Simulation summary

Sm2W3Si4 [P21/c] by r2SCAN → volume 17 Å³/atom
Nb2Cr2C3 [R-3m], no spin by r2SCAN+rVV10 → volume 11 Å³/atom
VReOF5·4H2O [P21] by r2SCAN+U+rVV10 → volume 9 Å³/atom
KAg2SbS4 [I-42m] by HSE06+D3 → volume 24 Å³/atom; vs measured: volume = 25.01 Å³/atom (diffraction)
Nb3Mo [P4/mmm] by r2SCAN → volume 17 Å³/atom
Nb2Fe3Co [P63/mmc] by r2SCAN → volume 14 Å³/atom
Mg3CdSe4 [P-43m] by HSE06 → volume 27 Å³/atom
Hf3N4 [I4/mmm] by r2SCAN → volume 13 Å³/atom; vs measured: Hf3N4 (I-43d): volume = 10.75 Å³/atom (diffraction)
CuAlP2S6 [R3] by r2SCAN → volume 21 Å³/atom
Ag2BeGeSe4 [I-4] by r2SCAN+rVV10 → volume 23 Å³/atom
potassium tetrathioantimonate [I-43m] by r2SCAN → volume 29 Å³/atom; vs measured: K3SbS4 (Cmc21): volume = 29.12 Å³/atom (diffraction)
Cs2K2TeO5 [P42/mnm] by r2SCAN → volume 20 Å³/atom; vs measured: volume = 20.13 Å³/atom (diffraction)
rubidium tetraperoxoniobate [I-42m] by r2SCAN+rVV10 → volume 16 Å³/atom
Hg8Zn7VO16 [C2/m] by r2SCANh → volume 13 Å³/atom
MnAl3 [Pnma], no spin by r2SCAN → volume 14 Å³/atom
Ta2Mo5 [R-3m] by r2SCAN → volume 16 Å³/atom
columbite-type magnesium metaniobate by r2SCAN → volume 11 Å³/atom; vs measured: volume = 11.31 Å³/atom (diffraction)
δ-ATH by HSE06 → volume 7 Å³/atom; vs measured: Al(OH)3 (P21/c): volume = 7.39 Å³/atom (diffraction)
KBa8Ag7Te8F8 [I-4m2] by r2SCAN+rVV10 → volume 25 Å³/atom
Cr5Si [P-3m1] by PBEsol → volume 11 Å³/atom
SrMgCu10 [Pmmm] by r2SCAN → volume 15 Å³/atom
Sb4Se3 [R-3m] by r2SCAN+D4 → volume 29 Å³/atom
Na2ZnGe3 [Cm] by r2SCAN+rVV10 → volume 20 Å³/atom
NbMo7F48 [Immm] by HSE06+D3 → volume 18 Å³/atom